We ran PBE+D3(BJ) on a (100) slab of HgK2O2 (I4/mmm) (7.8 Å film) and found that its ionization potential is 2.78 eV.
When the (10-10) surface of MgZnO2 (R-3m) (5.3 Å film) is calculated with HSE06@PBE, the theoretical E_g (direct) is 2.666 eV. When MgZnO2 (alloy, P63mc) is measured, the band gap is 4.5 eV (film).